Simulation summary

BaTeO3 (space group C2/m)
functional: the learned potential PET-MAD, at its own relaxed structure and not DFT's
mean atomic volume of the MLFF-optimized structure: 18.61 Å³ per atom
MLFF-predicted E_form after MLFF relaxation: -2.038 eV atom⁻¹
MLIP energy above competing phases (MLIP-relaxed structures): 49 meV per atom
experimental value: BaTeO3 (P21/m): volume 18.76 Å³/atom (diffraction)